DFT results

At the r2SCAN level, MgO (space group #223) shows an E − EWZ of 85.62 meV per atom. At the PBE level, CaAl₂S₄ (space group #227) shows a conduction-band effective mass of 0.52 m_0. According to PBE+U, Ni₅Eu₂C₃ (space group #127) has an E_form of -0.11 eV atom⁻¹. According to GW (G₀W₀@PBE), SnCsClI₂ (space group #123) (P = 1 GPa) has a theoretical minimum direct band gap of 0.766 eV. At the PBEsol level, GaIn₂S₃ (space group #164) shows an atomic volume of 20.5 Å³/atom. According to MACE-MPA-0+D3(BJ) (machine-learned potential), ordered Mg₀.₅Zn₀.₅O (space group #156) (P3m1 ordering, 50% unlike pairs) has a configurational energy relative to the ordered P3m1 structure containing 25% unlike pairs of -4.217 meV per atom. At the PBE+U level, In₄Au₂Eu₅ (space group #55) shows an a-axis lattice constant of 8.656 Å, a b lattice parameter of 19.12 Å and a unit cell dimension c of 3.991 Å. According to vdW-DF, ordered Hf₀.₅Ti₀.₅N (space group #123) has an atomic volume of 11.2 Å³/atom. According to PBE+U, InCoAg₂F₇ (space group #74) has a theoretical Eg sampled on the k-grid (possibly larger than the full-zone gap, set to 0 when less than 0.1 eV) of 1.10 eV. At the rVV10 level, AgNO₂ (space group #44) (+2.4% strain applied along the [100] axis) (remark: without LO-TO splitting) shows a highest phonon wavenumber at q = 0 (without LO–TO splitting) of 1232 cm-1. At the MACE-MPA-0 (machine-learned potential) level, ordered SnSe₁.₅Te₀.₅ (space group #31) (remark: doubtful: it includes the strain energy of another functional's geometry) shows an E_form of -0.14 eV atom⁻¹. At the LDA level, Cu (space group Fm-3m) (remark: doubtful) shows a VRH shear modulus G of 65.59 GPa, a Hill-averaged Young's modulus of 177.5 GPa, a C11 of 246.2 GPa, a C12 of 178.8 GPa, a C44 of 102.2 GPa and a Poisson's ratio (Voigt–Reuss–Hill average) of 0.353. Experiment gives it a shear modulus of 44 GPa (approximate value), a Young's modulus of 120 GPa (hard drawn), a C11 of 168.4 GPa (fcc), a C12 of 121 GPa (single crystal, 300 K), a C44 of 75 GPa (cubic, single crystal, 298 K) and a Poisson's ratio of 0.35 (298 K).